Computed values

In the lab, SiC (F-43m) shows a smallest direct gap of 6.0 eV (3C, 298 K). Within LDA, 3C-silicon carbide is found to have a computed minimum direct band gap of 4.526 eV.
Measurements on unstrained ZnS (β, F-43m) find a band gap of 3.6 eV (0 K). zincblende zinc sulfide (uniaxially strained by -2.4% along [111]) was studied in GW (G0W0@PBEsol), where its computed minimum direct band gap equals 3.298 eV.
fluorite-type strontium fluoride (biaxially strained by -1.6% in the (001) plane) was studied in HSE06@PBE, where its computed minimum direct band gap equals 9.243 eV.
Experiment gives ZnTe (P63mc) a band gap of 2.3 eV (nanostructure, micro-photoluminescence of single nanowires at room temperature). Within GLLB-SC, wurtzite ZnTe [P63mc] (+1.6% uniaxial strain along [0001]) is found to have a computed minimum direct band gap of 2.025 eV.